Computed values

sodium indate (space group R-3m)
functional: AM05
cell volume per atom: 12.5 Å^3/atom

LuCo3B2 (space group P6/mmm)
functional: MS2
formation energy per atom: -0.40 eV per atom

Tl4CdI6 (space group P4/mnc)
functional: LDA
cell parameter a: 8.799 Å
unit-cell edge length c: 9.448 Å
lab value: a = 9.232, c = 9.601 Å (293 K, diffraction)

B2 HfCo
functional: HSEsol
cell parameter a: 3.171 Å
lab value: a = 3.165 Å (primitive cubic, powder, mechanically alloyed)

orthorhombic barium bromide
functional: GGA-PBEsol
cell parameter a: 8.155 Å
lattice parameter b: 4.903 Å
unit-cell edge length c: 9.832 Å
lab value: a = 8.276, b = 4.956, c = 9.919 Å (diffraction, on the paper's own axes)

inverse spinel copper ferrite (space group Imma)
functional: BLYP
cell volume per atom: 11.1 Å^3/atom

orthorhombic beryllium silicon nitride (space group Pna2_1)
functional: SCAN
cell volume per atom: 8.3 Å^3/atom
lab value: volume 8.36 Å³/atom (diffraction)

La2ZrS5 (space group Pnma)
functional: HSE06
computed direct band gap: 1.86 eV